Relaxed structures from a DFT study of Y on Si's site in Si2CN4 (Aea2)

They can include metastable forms and reference structures, such as a clean host or a free molecule. Learned potentials proposed many of the starting structures, and made any amorphous part.

A periodic cell (C12N48Si23Y, charge -1), relaxed in r2SCAN with forces of up to 0.15 eV/Å left:
84
Lattice="10.9346 0 0 5.4673 -6.963 -7.2743 5.4673 6.963 -7.2743" pbc="T T T"
C 16.366 0.062 -14.381
C 10.892 -0.38 -13.699
N 10.746 0.626 -13.046
N 19.3 -1.195 -11.866
N 13.834 -1.106 -11.933
C 19.082 -0.009 -11.917
N 18.83 1.168 -11.909
C 13.685 0.088 -11.804
N 13.542 1.273 -11.613
Si 7.716 -4.211 -9.809
Si 13.193 -4.081 -9.706
Si 15.97 -2.875 -9.743
Si 10.407 -2.783 -9.732
Si 16.924 2.748 -9.75
Si 11.464 2.879 -9.748
Si 8.674 4.09 -9.679
Si 14.246 4.188 -9.715
N 16.506 1.126 -9.55
N 10.698 -1.134 -9.493
C 16.47 -0.079 -9.499
C 10.918 0.052 -9.524
N 11.131 1.24 -9.484
N 16.433 -1.28 -9.39
N 17.096 -4.007 -9.224
N 11.673 -3.699 -8.978
N 8.907 -3.229 -8.997
N 7.5 3.055 -8.953
N 12.969 3.281 -8.991
N 15.725 3.7 -8.978
N 10.222 3.799 -8.969
N 14.45 -3.181 -8.928
Si 11.49 -4.079 -7.306
Si 8.713 -2.913 -7.3
Si 14.159 -2.654 -7.284
N 13.459 -1.108 -7.306
Si 7.697 2.723 -7.271
Si 13.144 2.917 -7.32
Si 15.952 4.059 -7.315
Si 10.377 4.191 -7.309
Y 5.665 -4.639 -7.188
C 13.505 0.094 -7.197
N 5.621 5.614 -7.162
N 11.112 -5.715 -7.088
N 8.256 -1.281 -7.068
C 8.22 -0.078 -7.058
N 13.53 1.291 -7.051
N 10.682 5.839 -7.074
N 8.192 1.133 -6.987
N 13.006 -3.745 -6.551
N 10.289 -3.1 -6.57
N 11.637 3.278 -6.567
N 8.867 3.795 -6.561
N 14.399 3.849 -6.589
N 7.643 -3.948 -6.516
N 15.607 -2.811 -6.453
N 6.158 3.002 -6.534
Si 13.122 -4.139 -4.878
Si 10.422 -2.761 -4.885
Si 11.492 2.881 -4.895
Si 8.753 4.227 -4.894
Si 14.249 4.162 -4.909
Si 7.7 -4.092 -4.847
Si 4.866 -2.688 -4.799
Si 6.057 2.813 -4.832
C 10.952 0.055 -4.688
N 11.043 1.257 -4.714
N 10.858 -1.147 -4.609
C 5.444 0.052 -4.369
N 5.8 1.202 -4.411
N 5.095 -1.095 -4.24
N 13.065 3.135 -4.221
N 10.276 3.881 -4.172
N 11.608 -3.771 -4.132
N 6.153 -3.675 -4.142
N 3.391 -3.227 -4.064
N 8.904 -3.072 -4.121
N 7.565 3.251 -4.106
N 4.826 3.811 -4.143
N 2.747 1.131 -2.316
C 2.742 -0.074 -2.243
C 8.291 0.057 -2.171
N 2.731 -1.275 -2.108
N 8.506 -1.127 -2.129
N 8.102 1.251 -2.137

A periodic cell (C12N48Si23Y, charge +1), relaxed in r2SCAN with forces of up to 0.24 eV/Å left:
84
Lattice="10.9346 0 0 5.4673 -6.963 -7.2743 5.4673 6.963 -7.2743" pbc="T T T"
C 16.313 0.041 -14.297
N 13.553 -1.221 -11.965
N 19.37 -1.21 -11.869
C 19.151 -0.021 -11.913
N 18.935 1.167 -11.92
C 13.641 -0.032 -11.791
N 13.725 1.159 -11.567
Si 15.84 -2.577 -9.792
Si 7.591 -4.081 -9.74
Si 13.193 -4.146 -9.681
Si 10.445 -2.861 -9.739
Si 11.452 2.805 -9.675
Si 16.99 2.899 -9.731
Si 8.763 4.221 -9.718
Si 14.208 4.143 -9.637
N 15.773 -0.919 -9.539
C 16.282 0.172 -9.51
N 10.728 -1.216 -9.447
C 10.911 -0.02 -9.443
N 11.079 1.175 -9.374
N 16.768 1.266 -9.416
N 17.106 -3.448 -9.168
N 11.665 -3.815 -8.963
N 8.942 -3.293 -8.982
N 10.263 3.833 -8.955
N 14.417 -3.187 -8.928
N 12.979 3.171 -8.931
N 7.527 3.297 -8.943
N 15.729 3.766 -8.923
Y 16.007 -4.973 -8.029
Si 8.785 -2.802 -7.355
Si 11.458 -4.127 -7.273
Si 7.715 2.756 -7.323
Si 13.094 2.81 -7.253
Si 10.38 4.175 -7.274
Si 14.2 -2.782 -7.228
N 8.181 1.127 -7.192
Si 15.891 3.868 -7.236
C 16.358 6.665 -7.232
C 8.169 -0.073 -7.134
N 10.985 -5.723 -7.001
N 8.154 -1.285 -7.032
N 13.757 -1.186 -7.001
C 13.609 0.006 -7.017
N 13.448 1.197 -6.969
N 10.691 5.81 -6.985
N 5.406 5.544 -6.931
N 6.866 -4.774 -6.722
N 12.969 -3.801 -6.542
N 15.629 -3.319 -6.506
N 10.272 -3.085 -6.54
N 6.185 2.944 -6.513
N 11.597 3.217 -6.523
N 14.364 3.737 -6.528
N 8.863 3.762 -6.549
N 7.767 -3.978 -6.399
Si 13.156 -4.139 -4.862
Si 4.964 -2.939 -4.902
Si 10.416 -2.725 -4.851
Si 14.237 4.113 -4.856
Si 8.678 4.159 -4.895
Si 6.04 2.674 -4.804
Si 11.43 2.914 -4.835
N 5.384 -1.3 -4.668
Si 7.776 -4.23 -4.642
N 10.74 -1.082 -4.605
C 5.531 -0.115 -4.57
C 10.839 0.122 -4.587
N 10.908 1.326 -4.484
N 5.69 1.08 -4.402
N 13.019 3.128 -4.171
N 10.228 3.993 -4.189
N 6.2 -3.852 -4.077
N 11.646 -3.698 -4.123
N 3.452 -3.211 -4.081
N 7.566 3.092 -4.092
N 4.833 3.73 -4.138
N 8.927 -3.106 -4.036
N 2.971 -1.067 -2.258
C 2.542 0.057 -2.2
N 8.344 -1.177 -2.079
C 8.296 0.016 -2.084
N 2.059 1.179 -2.083
N 8.34 1.241 -1.976

A periodic cell (C12N48Si23Y, charge +1, atomic moments summing to 1.4 μB), relaxed in r2SCAN with forces of up to 0.35 eV/Å left:
84
Lattice="10.9346 0 0 5.4673 -6.963 -7.2743 5.4673 6.963 -7.2743" pbc="T T T"
C 10.765 -0.245 -14.279
C 16.296 0.05 -14.302
N 13.573 -1.215 -11.954
N 19.39 -1.191 -11.874
C 19.157 -0.007 -11.912
N 18.936 1.179 -11.915
C 13.624 -0.021 -11.803
N 13.656 1.174 -11.6
Si 7.601 -4.115 -9.758
Si 15.854 -2.631 -9.767
Si 13.188 -4.141 -9.674
Si 10.424 -2.872 -9.723
Si 11.453 2.783 -9.688
Si 16.987 2.888 -9.734
Si 14.207 4.149 -9.665
Si 8.763 4.187 -9.71
N 15.886 -0.985 -9.462
C 16.322 0.136 -9.481
N 10.715 -1.23 -9.434
C 10.914 -0.038 -9.44
N 11.101 1.154 -9.384
N 16.738 1.261 -9.43
N 17.073 -3.595 -9.158
N 11.654 -3.828 -8.961
N 8.919 -3.297 -8.964
N 12.98 3.181 -8.953
N 10.261 3.792 -8.956
N 14.4 -3.171 -8.913
N 7.525 3.263 -8.939
N 15.728 3.776 -8.94
Y 15.918 -4.943 -7.879
Si 11.454 -4.126 -7.268
Si 8.785 -2.823 -7.323
Si 7.713 2.746 -7.311
Si 13.095 2.844 -7.267
Si 15.89 3.883 -7.251
Si 10.374 4.178 -7.287
Si 14.158 -2.726 -7.225
N 8.166 1.117 -7.163
C 8.166 -0.085 -7.115
N 10.963 -5.712 -6.974
N 7.136 -4.986 -6.965
N 8.158 -1.296 -7.019
N 13.613 -1.162 -7.027
C 13.55 0.039 -7.03
N 13.467 1.236 -6.97
N 10.679 5.819 -7.023
N 5.381 5.564 -6.931
N 12.977 -3.812 -6.547
N 15.608 -3.202 -6.505
N 10.303 -3.044 -6.546
N 6.178 2.964 -6.51
N 11.604 3.248 -6.532
N 8.865 3.76 -6.544
N 14.366 3.763 -6.539
N 7.77 -3.989 -6.428
Si 13.15 -4.133 -4.863
Si 4.952 -2.897 -4.89
Si 10.428 -2.71 -4.855
Si 14.237 4.131 -4.863
Si 8.684 4.163 -4.888
Si 6.036 2.694 -4.8
Si 11.434 2.928 -4.849
Si 7.751 -4.199 -4.681
N 5.394 -1.282 -4.588
C 10.85 0.124 -4.595
N 10.922 1.329 -4.564
N 10.746 -1.08 -4.543
C 5.535 -0.094 -4.529
N 5.692 1.102 -4.39
N 13.007 3.174 -4.174
N 10.231 3.985 -4.175
N 6.171 -3.869 -4.102
N 11.641 -3.701 -4.124
N 3.443 -3.21 -4.081
N 8.915 -3.1 -4.072
N 7.564 3.101 -4.086
N 4.821 3.736 -4.129
C 2.626 0.02 -2.258
N 3.019 -1.119 -2.216
N 2.183 1.149 -2.247
N 8.348 -1.166 -2.113
C 8.311 0.026 -2.089
N 8.361 1.251 -1.954

A periodic cell (C12N48Si23Y, charge +3), relaxed in r2SCAN with forces of up to 0.14 eV/Å left:
84
Lattice="10.9346 0 0 5.4673 -6.963 -7.2743 5.4673 6.963 -7.2743" pbc="T T T"
C 16.372 -0.065 -14.438
C 10.66 0.027 -13.884
N 13.714 1.207 -12.293
C 13.699 0.007 -12.094
N 13.685 -1.177 -11.89
N 18.786 1.161 -11.884
N 19.39 -1.177 -11.751
C 19.101 -0.005 -11.842
N 15.75 -3.011 -11.375
N 11.743 3.019 -11.19
Si 13.236 -4.215 -9.8
Si 8.864 4.145 -9.766
Si 7.655 -4.169 -9.695
Si 10.443 -2.809 -9.687
Si 15.929 -2.645 -9.676
Si 16.994 2.948 -9.696
Si 14.232 4.076 -9.614
Si 11.548 2.734 -9.527
N 10.63 -1.189 -9.39
C 16.343 0.155 -9.415
N 16.587 1.333 -9.444
N 16.063 -1.019 -9.322
C 10.913 -0.023 -9.31
N 11.188 1.137 -9.153
N 17.102 -3.698 -9.084
N 14.433 -3.271 -8.965
N 7.588 3.296 -8.977
N 8.981 -3.374 -8.915
N 10.325 3.783 -8.919
N 15.782 3.929 -8.92
N 11.858 -3.552 -8.816
N 13.077 3.099 -8.825
Si 13.32 -2.725 -7.779
N 10.976 -5.842 -7.415
N 13.321 -1.143 -7.385
Si 8.72 -2.758 -7.333
Si 7.714 2.876 -7.306
Si 11.358 -4.253 -7.223
N 8.408 -1.145 -7.189
C 8.244 0.054 -7.171
Si 10.451 4.102 -7.228
Si 15.933 4.224 -7.223
C 13.463 0.034 -7.125
N 8.104 1.241 -7.112
Si 13.209 2.811 -7.138
N 5.452 5.846 -7.002
N 10.837 5.727 -6.927
N 13.614 1.181 -6.806
N 5.014 -5.74 -6.479
N 12.894 -3.815 -6.537
N 10.137 -3.271 -6.477
N 11.645 3.111 -6.456
N 6.193 3.179 -6.538
N 8.92 3.809 -6.519
N 14.416 3.844 -6.48
N 6.102 -2.939 -6.393
N 7.281 -3.379 -6.286
Si 13.186 -4.14 -4.871
Si 6.041 2.775 -4.879
Si 8.758 4.194 -4.862
Si 5.197 -2.929 -4.758
Si 10.414 -2.78 -4.833
Si 11.474 2.868 -4.756
Si 14.262 4.16 -4.799
Si 7.749 -4.203 -4.716
N 10.64 -1.082 -4.743
N 5.44 -1.264 -4.618
C 5.588 -0.062 -4.622
C 10.816 0.09 -4.547
N 5.733 1.134 -4.546
N 3.59 -3.26 -4.192
N 10.945 1.274 -4.225
N 11.716 -3.614 -4.09
N 7.572 3.13 -4.144
N 13.072 3.108 -4.114
N 4.856 3.736 -4.061
N 8.95 -3.21 -4.013
N 3.083 -1.123 -2.368
N 8.198 -1.258 -2.176
C 8.137 -0.074 -2.208
C 2.635 -0.027 -2.21
N 8.236 1.157 -2.136
N 2.106 1.077 -2.008
Y 10.627 1.385 -1.46

A periodic cell (C12N48Si23Y, atomic moments summing to 0.7 μB), relaxed in r2SCAN with forces of up to 0.12 eV/Å left:
84
Lattice="10.9346 0 0 5.4673 -6.963 -7.2743 5.4673 6.963 -7.2743" pbc="T T T"
C 16.363 0.053 -14.356
C 10.873 -0.406 -13.561
N 10.828 0.59 -12.878
N 13.686 -1.16 -11.935
N 19.217 -1.216 -11.886
C 19.067 -0.016 -11.924
N 18.884 1.176 -11.914
C 13.678 0.043 -11.814
N 13.659 1.241 -11.643
Si 7.634 -4.115 -9.764
Si 15.856 -2.724 -9.759
Si 16.986 2.859 -9.75
Si 13.149 -4.114 -9.729
Si 10.399 -2.781 -9.743
Si 11.496 2.854 -9.721
Si 8.769 4.184 -9.734
Si 14.246 4.182 -9.704
N 10.647 -1.133 -9.47
C 10.903 0.047 -9.486
C 16.409 0.067 -9.489
N 16.765 1.217 -9.478
N 16.052 -1.08 -9.43
N 11.147 1.226 -9.424
N 17.076 -3.679 -9.153
N 11.638 -3.72 -8.991
N 8.911 -3.249 -8.989
N 14.36 -3.152 -8.988
N 13.004 3.235 -8.969
N 7.535 3.27 -8.964
N 15.738 3.739 -8.971
N 10.274 3.835 -8.976
Y 5.933 -4.958 -7.363
Si 11.469 -4.094 -7.317
Si 8.721 -2.876 -7.295
Si 14.215 -2.79 -7.303
Si 7.71 2.783 -7.316
Si 13.139 2.851 -7.3
Si 15.927 4.051 -7.3
Si 10.406 4.185 -7.295
N 8.166 1.161 -7.154
N 11.047 -5.714 -7.089
N 8.246 -1.254 -7.089
N 13.834 -1.164 -7.058
C 8.204 -0.049 -7.144
C 13.659 0.028 -7.079
N 5.518 5.654 -7.13
N 13.479 1.22 -7.036
N 10.73 5.822 -7.024
N 12.988 -3.766 -6.564
N 10.292 -3.088 -6.57
N 6.175 3.035 -6.551
N 8.884 3.798 -6.565
N 14.391 3.789 -6.568
N 7.674 -3.936 -6.494
N 15.644 -3.265 -6.517
N 11.633 3.233 -6.548
Si 13.156 -4.132 -4.885
Si 4.967 -2.846 -4.9
Si 10.439 -2.739 -4.887
Si 6.018 2.78 -4.853
Si 11.456 2.887 -4.867
Si 14.223 4.145 -4.896
Si 8.712 4.198 -4.901
Si 7.757 -4.125 -4.82
N 5.326 -1.197 -4.717
N 10.852 -1.116 -4.649
C 5.472 -0.008 -4.618
C 10.907 0.089 -4.646
N 10.954 1.294 -4.573
N 5.607 1.186 -4.455
N 13.049 3.092 -4.192
N 4.818 3.827 -4.155
N 10.254 3.935 -4.18
N 6.214 -3.745 -4.112
N 11.652 -3.718 -4.14
N 3.457 -3.199 -4.111
N 8.936 -3.079 -4.108
N 7.545 3.163 -4.139
N 2.992 -1.094 -2.29
C 8.25 0.039 -2.152
N 8.479 -1.143 -2.122
C 2.62 0.035 -2.146
N 8.05 1.23 -2.098
N 2.211 1.178 -1.937

A periodic cell (C12N48Si23Y, charge +2, atomic moments summing to 0.7 μB), relaxed in r2SCAN with forces of up to 0.30 eV/Å left:
84
Lattice="10.9346 0 0 5.4673 -6.963 -7.2743 5.4673 6.963 -7.2743" pbc="T T T"
C 16.318 0.033 -14.296
C 10.889 -0.23 -14.236
N 13.567 -1.233 -11.932
N 19.359 -1.235 -11.858
C 19.142 -0.046 -11.895
N 18.93 1.143 -11.891
C 13.656 -0.04 -11.846
N 13.736 1.167 -11.727
Si 15.843 -2.578 -9.781
Si 7.597 -4.106 -9.727
Si 13.182 -4.15 -9.692
Si 10.448 -2.876 -9.745
Si 11.45 2.784 -9.676
Si 16.992 2.913 -9.72
Si 8.778 4.218 -9.727
Si 14.207 4.147 -9.63
N 15.821 -0.932 -9.497
C 16.29 0.177 -9.474
N 10.719 -1.236 -9.419
C 10.904 -0.039 -9.444
N 11.073 1.156 -9.402
N 16.731 1.291 -9.383
N 17.086 -3.507 -9.158
N 11.661 -3.832 -8.963
N 8.939 -3.292 -8.968
N 10.274 3.826 -8.959
N 14.415 -3.203 -8.931
N 12.991 3.141 -8.945
N 7.533 3.316 -8.946
N 15.738 3.814 -8.923
Y 15.918 -5.05 -8.101
Si 8.879 -2.708 -7.373
Si 11.466 -4.151 -7.273
Si 7.718 2.794 -7.323
Si 13.098 2.777 -7.257
Si 10.401 4.169 -7.274
Si 14.204 -2.815 -7.224
N 8.178 1.162 -7.189
Si 15.883 3.894 -7.231
C 8.182 -0.032 -7.129
N 10.938 -5.724 -6.996
N 8.183 -1.248 -7.025
N 13.813 -1.216 -6.96
C 13.631 -0.027 -7.004
N 13.437 1.159 -6.984
N 10.742 5.798 -6.989
N 6.891 -4.523 -6.918
N 5.366 5.577 -6.876
N 12.978 -3.839 -6.542
N 15.629 -3.407 -6.516
N 10.308 -3.071 -6.533
N 6.19 2.981 -6.518
N 11.601 3.188 -6.52
N 14.36 3.714 -6.528
N 8.877 3.782 -6.549
N 7.768 -3.881 -6.413
Si 13.162 -4.168 -4.856
Si 4.964 -2.96 -4.922
Si 8.691 4.146 -4.889
Si 14.232 4.092 -4.854
Si 10.453 -2.718 -4.841
Si 6.04 2.663 -4.819
Si 11.433 2.901 -4.828
N 5.414 -1.327 -4.737
Si 7.793 -4.211 -4.591
N 10.762 -1.08 -4.593
C 5.547 -0.138 -4.627
C 10.845 0.123 -4.561
N 5.698 1.056 -4.456
N 10.893 1.327 -4.436
N 13.021 3.103 -4.153
N 10.241 3.992 -4.179
N 6.202 -3.881 -4.093
N 11.657 -3.708 -4.116
N 3.461 -3.223 -4.089
N 7.566 3.082 -4.101
N 4.83 3.708 -4.136
N 8.944 -3.099 -4.04
N 2.99 -1.059 -2.273
C 2.545 0.051 -2.162
N 8.295 -1.185 -2.088
C 8.261 0.006 -2.091
N 2.041 1.166 -2.001
N 8.329 1.232 -1.98

A periodic cell (C12N48Si23Y, atomic moments summing to 0.7 μB), relaxed in r2SCAN with forces of up to 0.17 eV/Å left:
84
Lattice="10.9346 0 0 5.4673 -6.963 -7.2743 5.4673 6.963 -7.2743" pbc="T T T"
C 21.041 -0.24 -14.27
C 16.495 0.026 -14.285
N 13.134 1.205 -12.382
C 13.532 0.079 -12.101
N 19.27 -1.195 -11.844
N 13.886 -1.039 -11.84
C 19.123 0.005 -11.829
N 18.961 1.2 -11.74
Si 7.685 -4.089 -9.693
Si 13.179 -4.138 -9.723
Si 10.465 -2.799 -9.708
Si 15.906 -2.787 -9.684
Si 16.988 2.85 -9.672
Si 11.493 2.852 -9.671
Si 14.235 4.116 -9.655
Si 8.79 4.205 -9.675
N 10.883 -1.18 -9.452
C 10.979 0.022 -9.49
N 11.077 1.225 -9.479
N 16.173 -1.14 -9.368
C 16.44 0.034 -9.408
N 16.701 1.213 -9.386
N 17.101 -3.776 -9.086
N 8.946 -3.148 -8.965
N 11.668 -3.785 -8.946
N 14.392 -3.212 -8.94
N 13.012 3.15 -8.909
N 7.549 3.292 -8.919
N 10.292 3.833 -8.913
N 15.749 3.778 -8.916
Y 6.058 -5.017 -7.304
Si 11.509 -4.123 -7.264
Si 14.249 -2.836 -7.266
Si 8.799 -2.703 -7.299
Si 7.732 2.914 -7.251
N 8.603 -1.037 -7.172
Si 13.151 2.799 -7.23
Si 15.91 4.126 -7.242
Si 10.464 4.189 -7.237
N 15.007 -6.142 -7.061
N 13.898 -1.199 -7.05
C 8.39 0.142 -7.093
N 11.102 -5.734 -6.973
C 13.7 -0.013 -7.028
N 8.213 1.328 -6.962
N 10.945 5.788 -6.989
N 13.501 1.175 -6.947
N 5.398 5.734 -6.916
N 13.01 -3.758 -6.488
N 7.578 -3.523 -6.482
N 10.301 -3.137 -6.519
N 6.199 3.158 -6.519
N 11.631 3.163 -6.489
N 14.382 3.773 -6.517
N 8.909 3.945 -6.522
N 15.69 -3.284 -6.45
Si 7.681 -4.023 -4.881
Si 13.184 -4.132 -4.81
Si 4.966 -2.786 -4.841
Si 10.436 -2.816 -4.824
Si 11.485 2.839 -4.798
Si 6.058 2.854 -4.841
Si 14.238 4.149 -4.847
Si 8.778 4.263 -4.838
N 5.326 -1.145 -4.692
N 10.702 -1.165 -4.561
C 5.522 0.042 -4.637
C 10.882 0.03 -4.565
N 5.712 1.229 -4.523
N 11.045 1.225 -4.503
N 6.204 -3.691 -4.051
N 11.674 -3.742 -4.071
N 3.464 -3.15 -4.059
N 13.071 3.102 -4.125
N 7.557 3.29 -4.103
N 4.829 3.817 -4.108
N 10.291 3.899 -4.116
N 8.965 -3.289 -4.032
N 8.012 1.163 -2.373
C 8.192 -0.024 -2.292
N 8.365 -1.217 -2.184
N 3.033 -1.077 -2.215
C 2.733 0.07 -2.044
N 2.397 1.228 -1.801

A periodic cell (C12N48Si23Y, charge -1), relaxed in r2SCAN with forces of up to 0.16 eV/Å left:
84
Lattice="10.9346 0 0 5.4673 -6.963 -7.2743 5.4673 6.963 -7.2743" pbc="T T T"
C 16.392 0.042 -14.343
N 13.758 -1.172 -11.984
N 19.3 -1.206 -11.906
C 19.133 -0.008 -11.881
C 13.654 0.02 -11.837
N 18.941 1.18 -11.777
N 13.525 1.206 -11.637
Si 7.682 -4.081 -9.768
Si 15.872 -2.72 -9.771
Si 13.189 -4.164 -9.733
Si 10.459 -2.811 -9.735
Si 11.491 2.843 -9.736
Si 17.006 2.825 -9.73
Si 14.264 4.136 -9.69
Si 8.769 4.198 -9.704
N 10.741 -1.159 -9.486
N 15.858 -1.042 -9.522
C 10.918 0.033 -9.487
C 16.329 0.066 -9.506
N 11.075 1.229 -9.429
N 16.778 1.183 -9.432
N 17.176 -3.529 -9.168
N 11.699 -3.739 -8.972
N 8.982 -3.263 -8.981
N 7.561 3.231 -8.956
N 13.013 3.177 -8.98
N 15.763 3.716 -8.958
N 10.297 3.848 -8.977
N 14.443 -3.294 -8.947
Y 5.819 -4.69 -7.391
Si 11.512 -4.102 -7.292
Si 8.764 -2.912 -7.284
Si 14.204 -2.787 -7.29
N 13.553 -1.213 -7.269
Si 7.744 2.748 -7.313
Si 13.167 2.815 -7.302
Si 15.968 4.033 -7.281
Si 10.438 4.175 -7.296
C 13.547 -0.013 -7.169
N 11.059 -5.723 -7.075
N 8.285 -1.278 -7.098
C 8.255 -0.073 -7.142
N 8.231 1.139 -7.136
N 15.191 -6.261 -6.988
N 13.515 1.187 -7.023
N 10.771 5.809 -7.007
C 15.793 6.624 -6.975
N 5.556 5.596 -6.935
N 10.34 -3.08 -6.559
N 6.212 2.997 -6.553
N 11.661 3.212 -6.556
N 8.918 3.775 -6.573
N 14.417 3.753 -6.574
N 7.721 -3.965 -6.497
N 13.023 -3.811 -6.532
N 15.662 -2.97 -6.493
Si 13.181 -4.145 -4.856
Si 4.948 -2.766 -4.86
Si 10.45 -2.769 -4.87
Si 6.059 2.791 -4.856
Si 11.5 2.872 -4.872
Si 14.271 4.141 -4.909
Si 8.751 4.181 -4.915
Si 7.746 -4.135 -4.841
N 10.823 -1.139 -4.574
C 10.932 0.063 -4.617
N 11.029 1.266 -4.591
C 5.499 0.011 -4.472
N 5.64 1.209 -4.463
N 5.347 -1.18 -4.391
N 13.089 3.103 -4.201
N 10.283 3.902 -4.188
N 6.18 -3.783 -4.146
N 11.661 -3.753 -4.122
N 3.444 -3.167 -4.081
N 8.945 -3.13 -4.094
N 7.577 3.183 -4.133
N 4.856 3.816 -4.149
N 7.96 1.137 -2.301
N 2.948 -1.099 -2.208
C 8.221 -0.032 -2.206
N 8.474 -1.205 -2.069
C 2.603 0.05 -2.125
N 2.211 1.202 -1.979

A periodic cell (C12N48Si23Y, charge -1), relaxed in r2SCAN with forces of up to 0.14 eV/Å left:
84
Lattice="10.9346 0 0 5.4673 -6.963 -7.2743 5.4673 6.963 -7.2743" pbc="T T T"
C 16.348 0.057 -14.345
C 10.907 -0.377 -13.606
N 10.891 0.604 -12.904
N 13.691 -1.152 -11.961
N 19.24 -1.215 -11.874
C 19.08 -0.016 -11.906
N 18.882 1.172 -11.884
C 13.669 0.048 -11.805
N 13.645 1.24 -11.598
Si 7.64 -4.106 -9.758
Si 13.159 -4.118 -9.72
Si 10.41 -2.793 -9.734
Si 15.861 -2.732 -9.749
Si 11.485 2.853 -9.727
Si 16.979 2.853 -9.742
Si 8.758 4.183 -9.72
Si 14.233 4.163 -9.707
N 10.714 -1.15 -9.473
N 15.999 -1.071 -9.456
C 10.908 0.041 -9.49
C 16.377 0.069 -9.491
N 16.75 1.214 -9.46
N 11.089 1.233 -9.428
N 17.093 -3.666 -9.165
N 11.644 -3.744 -8.985
N 8.922 -3.237 -8.984
N 14.372 -3.176 -8.967
N 12.998 3.208 -8.969
N 7.532 3.252 -8.956
N 15.73 3.742 -8.977
N 10.273 3.84 -8.97
Y 5.858 -4.844 -7.325
Si 11.471 -4.089 -7.302
Si 8.72 -2.892 -7.285
Si 14.206 -2.784 -7.283
Si 7.702 2.78 -7.307
Si 13.148 2.849 -7.294
Si 15.929 4.09 -7.309
Si 10.407 4.184 -7.292
N 5.494 5.687 -7.187
N 11.017 -5.707 -7.069
N 8.242 -1.258 -7.087
N 13.668 -1.18 -7.109
C 8.197 -0.053 -7.129
C 13.594 0.021 -7.092
N 8.154 1.159 -7.121
N 13.503 1.224 -7.015
N 10.731 5.824 -7.019
N 12.992 -3.8 -6.559
N 10.304 -3.061 -6.569
N 8.887 3.793 -6.564
N 14.393 3.8 -6.569
N 7.687 -3.962 -6.497
N 15.649 -3.132 -6.509
N 6.17 3.058 -6.549
N 11.639 3.239 -6.546
Si 13.154 -4.137 -4.879
Si 4.944 -2.82 -4.889
Si 10.433 -2.742 -4.882
Si 6.027 2.797 -4.855
Si 11.465 2.894 -4.862
Si 14.233 4.144 -4.896
Si 8.719 4.205 -4.901
Si 7.743 -4.135 -4.831
N 5.277 -1.179 -4.567
N 10.825 -1.117 -4.591
C 5.461 0.008 -4.553
C 10.904 0.087 -4.629
N 10.97 1.292 -4.6
N 5.634 1.204 -4.459
N 13.059 3.096 -4.194
N 10.255 3.935 -4.179
N 6.203 -3.735 -4.115
N 11.646 -3.725 -4.135
N 3.442 -3.203 -4.091
N 8.928 -3.092 -4.11
N 7.551 3.178 -4.13
N 4.825 3.828 -4.149
N 2.96 -1.11 -2.262
C 8.233 0.02 -2.168
N 8.398 -1.171 -2.128
C 2.623 0.036 -2.139
N 8.087 1.22 -2.13
N 2.246 1.187 -1.954

A periodic cell (C12N48Si23Y, charge -1), relaxed in r2SCAN with forces of up to 0.16 eV/Å left:
84
Lattice="10.9346 0 0 5.4673 -6.963 -7.2743 5.4673 6.963 -7.2743" pbc="T T T"
C 16.347 0.063 -14.358
C 10.91 -0.391 -13.597
N 10.88 0.589 -12.896
N 13.686 -1.156 -11.957
N 19.233 -1.22 -11.889
C 19.076 -0.021 -11.92
N 18.877 1.167 -11.898
C 13.674 0.045 -11.805
N 13.659 1.238 -11.6
Si 7.641 -4.119 -9.763
Si 15.869 -2.743 -9.752
Si 16.983 2.85 -9.751
Si 13.159 -4.113 -9.724
Si 10.405 -2.788 -9.739
Si 11.495 2.856 -9.731
Si 8.764 4.171 -9.729
Si 14.246 4.17 -9.711
N 10.686 -1.141 -9.475
C 10.909 0.045 -9.493
C 16.396 0.059 -9.492
N 16.74 1.213 -9.479
N 16.048 -1.09 -9.441
N 11.118 1.232 -9.432
N 17.084 -3.704 -9.175
N 11.645 -3.73 -8.991
N 8.918 -3.24 -8.991
N 14.372 -3.166 -8.976
N 7.538 3.241 -8.962
N 13.005 3.222 -8.973
N 15.74 3.742 -8.98
N 10.277 3.835 -8.974
Y 5.876 -4.868 -7.323
Si 11.474 -4.082 -7.31
Si 8.722 -2.897 -7.29
Si 14.22 -2.787 -7.288
Si 7.708 2.771 -7.311
Si 13.149 2.853 -7.301
Si 15.938 4.079 -7.31
Si 10.407 4.187 -7.297
N 5.515 5.673 -7.178
N 11.025 -5.703 -7.083
N 8.231 -1.267 -7.086
N 13.716 -1.176 -7.093
C 8.198 -0.062 -7.133
C 13.608 0.023 -7.093
N 8.166 1.151 -7.129
N 13.48 1.223 -7.033
N 10.717 5.831 -7.032
N 12.996 -3.794 -6.566
N 10.307 -3.058 -6.576
N 6.174 3.041 -6.552
N 8.889 3.79 -6.568
N 14.401 3.793 -6.574
N 7.699 -3.974 -6.499
N 15.659 -3.156 -6.517
N 11.644 3.25 -6.549
Si 13.159 -4.139 -4.888
Si 4.955 -2.83 -4.9
Si 10.441 -2.74 -4.889
Si 6.027 2.789 -4.856
Si 11.467 2.897 -4.867
Si 14.235 4.14 -4.902
Si 8.719 4.203 -4.904
Si 7.756 -4.136 -4.833
N 5.289 -1.185 -4.596
N 10.838 -1.115 -4.605
C 5.462 0.003 -4.561
C 10.908 0.09 -4.643
N 10.964 1.296 -4.614
N 5.621 1.2 -4.447
N 13.062 3.092 -4.198
N 4.828 3.829 -4.154
N 10.257 3.938 -4.183
N 6.214 -3.739 -4.119
N 11.653 -3.723 -4.142
N 3.453 -3.214 -4.1
N 8.937 -3.088 -4.114
N 7.553 3.171 -4.136
N 2.967 -1.123 -2.28
C 2.636 0.024 -2.15
C 8.241 0.029 -2.167
N 8.431 -1.16 -2.137
N 8.07 1.225 -2.117
N 2.267 1.175 -1.959
